CsSnGaF6 in P1, no. 1, ε = -3.6% along [001], all other strain components zero / HSE (remark: doubtful: this method may have relaxed the cell to another structure than the given one) / lowest optical phonon at the zone centre (negative if imaginary) 17.11 cm⁻¹
HP-bismuth trioxide / r²SCAN0+SOC / volume 16.0 Å³ per atom; vs observed: Bi2O3 (P-421c): volume 16.91 Å³/atom (diffraction)
SrNiCl6 in R-3m / r²SCAN / hole mass (harmonic mean over directions) 1.715 m_e
Zn2Hg2SSeTe2 in Fmm2, no. 42 / LDA / bulk modulus 58 GPa
BaCuSiGe2 in I4mm, no. 107 / TASK / density of states within about 0.2 eV of the Fermi level 0.165 states/eV per atom
Y2InGaSe in Cm, no. 8 / MS1 (remark: doubtful: it includes the strain energy of another functional's geometry) / energy of mixing from Y2Ga2Se and Y2In2Se in the R-3m structure 12.05 meV/atom
CuAlSSe in Cc, no. 9 / WC / electron effective mass 0.16 electron masses
Pt3TeSe5 in R3 / HSE06+D3(BJ) / volume 19.7 Å³ per atom
SnSbO2I in I4mm / revTPSS / formation energy -1.16 eV per atom
B7N6As in R3m, no. 160 / rSCAN / calculated band gap 0.00 eV
KNaHgTe2 in I-4m2, no. 119 / PET-OMat-S (machine-learned potential) / lowest optical phonon at the zone centre (negative if imaginary) 43.42 cm⁻¹
HfSn2Se5Te in Cm, on the lattice of HfPt2Se5Te / optB86b-vdW / calculated band gap 0.00 eV
wurtzite BP in P63mc, +1.6% uniaxial strain along [11-20], other dimensions held / HSE / calculated smallest direct gap 3.459 eV; vs observed: BP (F-43m): smallest direct gap 4.25 eV (film, photo- and electroreflectance)
MgCd2HgO4 in R3m, no. 160 / GGA-PBEsol / calculated band gap 0.00 eV
manganese monoxide (MnO) in Cmc2_1, no. 36 / PBEsol+DMFT / calculated band gap 2.04 eV; vs observed: MnO (Fm-3m): band gap 4.13 eV (powder, UV-vis spectroscopy)
Ba2TcH7 in Cm, no. 8 / HSE / formation energy -0.53 eV per atom
Rb2AgNbO4 in I-42m, no. 121 / sX-LDA / calculated band gap 3.29 eV
Ti2Sn in P63/mmc, +3% biaxial strain in the (0001) plane, other dimensions held / HSE12 (remark: without LO-TO splitting) / highest zone-center phonon 296 cm⁻¹
NbRh2Cu in P4/mmm, no. 123 / MS2 (remark: doubtful: it includes the strain energy of another functional's geometry) / formation energy -0.39 eV per atom
δ-Pd2Al3 in P-3m1, no. 164 / SCAN / density of states within about 0.2 eV of the Fermi level 0.214 states/eV per atom
La5Te in P4/mmm, no. 123, lattice fixed to that of Y5Te / r²SCAN / resistivity times mean free path, ρλ (along c) 19.68 10⁻¹⁶ Ω m²
Ti4NO in P2/m, no. 10 / MACE-MPA-0 (machine-learned potential) / shear modulus (Hill average) 88.73 GPa / Young's modulus (Hill average) 230.8 GPa / Poisson's ratio (Hill average) 0.300 / longitudinal speed of sound in a polycrystal 7.887 km/s / transverse speed of sound in a polycrystal 4.214 km/s / elastic Debye temperature 607.6 K
NaCaAsO4 in I-4 / PET-OMat-S+D3(BJ) (machine-learned potential) / bulk modulus 38 GPa
titania-II in Pbcn, no. 60, +5.4% [001]/[100] shear strain / r²SCAN / static dielectric constant 72.5; vs observed: unstrained TiO2 (tetragonal): static permittivity 100 (at 1 MHz)